Crystal & Space group & System & Method & Remark & Maximum zone-center phonon frequency (no LO-TO splitting) [cm-1] & experimental value \\
\hline
MnRePt₆Ni & Fmm2, orthorhombic & - & PET-OMat-S (machine-learned potential) & without LO-TO splitting & 243 & - \\
CBr3F & Pnma & at 1.5 GPa & r²SCAN+D3(BJ) & without LO-TO splitting & 1061 & - \\
C12H4I4O2S4 & P-1 & at 2 GPa & r²SCAN+rVV10 & without LO-TO splitting & 3232 & - \\
ScPd₆Te & P4/mmm, tetragonal & - & HSE06 & without LO-TO splitting & 214 & - \\
Au₄Li₄Ge & I4/mmm, tetragonal & - & PBEsol & without LO-TO splitting & 383 & - \\
PtCu3Al3 & R3m & - & PET-MAD-S 1.6 (machine-learned potential) & without LO-TO splitting & 388 & - \\
kotulskite (PdTe) & P63/mmc & +0.75% shear strain between [1-100] and [0001] & SevenNet-0 (machine-learned potential) & without LO-TO splitting & 102 & - \\
SiCl₂F₃I & Cmce, orthorhombic & 2 GPa & HSE06+D3(BJ) & without LO-TO splitting & 1040 & - \\
Ni₂CuSn & Pmmn, orthorhombic & - & PET-OMat-S (machine-learned potential) & without LO-TO splitting & 242 & - \\
Sr₂TiOsO₆ & Fm-3m, cubic & - & PBEsol & without LO-TO splitting & 808 & - \\
Ag₄Au₅Pd & P2/m, monoclinic & - & PET-OMat-S (machine-learned potential) & without LO-TO splitting & 157 & - \\
CoPt₂Cu₃ & Pmmm, orthorhombic & - & PET-OMat-S (machine-learned potential) & without LO-TO splitting & 223 & - \\
LaFI₂ & P6₃/mmc, hexagonal & - & PBEsol+D3(BJ) & without LO-TO splitting & 297 & - \\
TaNb₂W₄Ru & R-3m, rhombohedral & - & PBEsol & without LO-TO splitting & 240 & - \\
RuNi₃Al₄ & P4/mmm, tetragonal & - & HSE06 & without LO-TO splitting & 428 & - \\
ScLaAl₂O₆ & P-3m1, trigonal & - & PBEsol & without LO-TO splitting & 841 & - \\
CsGeO₆Cl & P312, trigonal & - & PBEsol & doubtful: two programs disagree under PBEsol; without LO-TO splitting & 782 & - \\
HoFe3Zn2 & P6/mmm & - & PET-OMat-S (machine-learned potential) & without LO-TO splitting & 291 & - \\
Mo2SnS2Se4 & P3m1 & - & r²SCAN+rVV10 & without LO-TO splitting & 388 & - \\
In₃Al₃As₄Sb₂ & Cm, monoclinic & - & PET-OMAD-S (machine-learned potential) & without LO-TO splitting & 336 & - \\
LuAlTa2N4O2 & Fmm2 & - & MACE-MPA-0+D3(BJ) (machine-learned potential) & without LO-TO splitting & 948 & - \\
ZrSiS & P4/nmm, tetragonal & under biaxial strain of -3% in the (110) plane & r2SCAN & without LO-TO splitting & 416 & unstrained ZrSiS (tetragonal PbFCl-type, P4/nmm): highest zone-centre phonon 347 cm⁻¹ (single crystal, 300 K, Raman spectroscopy) \\
Al5Sn2 & C2/m & - & PET-OMAD-S (machine-learned potential) & without LO-TO splitting & 277 & - \\
Nb₂GeO₆ & C2/c, monoclinic & - & MACE-MPA-0 (machine-learned potential) & without LO-TO splitting & 847 & - \\
Ga6NP3As2 & Pm & - & MACE-MPA-0+D3(BJ) (machine-learned potential) & without LO-TO splitting & 475 & - \\
Fe₂Mn & Cmcm, orthorhombic & - & r2SCAN & without LO-TO splitting & 290 & - \\
CoNiCuAl₂ & P3m1, trigonal & - & EAM (force field) & without LO-TO splitting & 330 & - \\
RuIrNi4Si6 & Pmm2 & - & SevenNet-l3i5 (machine-learned potential) & without LO-TO splitting & 452 & - \\
W₄Ni₃ & P6/mmm, hexagonal & - & PBEsol & without LO-TO splitting & 378 & - \\
Sn₆Se₅S & P-62m, hexagonal & - & MACE-MPA-0 (machine-learned potential) & without LO-TO splitting & 149 & - \\
Ru₇Ni₃ & C2/m, monoclinic & - & SevenNet-l3i5 (machine-learned potential) & without LO-TO splitting & 231 & - \\
Fe4CoCu3B4 & Amm2 & - & PET-OMat-S (machine-learned potential) & without LO-TO splitting & 529 & - \\